Computed values

formula  space group  method  remark  highest zone-center phonon [cm-1]  observed
BaSb2O7B2  Pnma  DFT (r2SCAN)  without LO-TO splitting  1446  -
InScS3  I4_1/amd  hybrid DFT (HSE06)  without LO-TO splitting  382  -
MgO  F-43m  DFT (r2SCAN)  without LO-TO splitting  512  MgO (rocksalt, Fm-3m): highest zone-centre phonon = 396.5 cm⁻¹ (single crystal, 295 K, infrared reflectance)
Mg2BaS3  Cmcm  r²SCAN+rVV10  without LO-TO splitting  411  -
Ni9MgO10  P-1  r²SCAN+U  without LO-TO splitting  553  -
Nb2NiMg2O8  C2/c  r²SCAN+U  without LO-TO splitting  860  -
orthorhombic GaFeO3  Pna2_1  r²SCAN+U  without LO-TO splitting  749  -
GeSi7  R-3m  DFT (r2SCAN)  without LO-TO splitting  508  -